First-principles data

At the BEEF-vdW level, Ga5NAs4 (R3m) shows a V/N of 21.7 Å³/atom.
At the GGA-PBEsol level, strontium zincate (SrZnO2) (Pnma) (at 12 GPa) shows a V/N of 12.0 Å³/atom. As measured, SrZnO2 (Pnma) at ambient pressure has a volume of 13.90 Å³/atom (diffraction).
According to r²SCAN, Au4Pt4Rh (I4/mmm) has a V/N of 16.1 Å³/atom.
According to r²SCAN, orthorhombic LaInO3 (Pnma) (-2.25% uniaxial strain along [100]) has a V/N of 14.0 Å³/atom. Experimentally, unstrained LaInO3 (Pnma) has a volume of 13.97 Å³/atom (295 K, diffraction).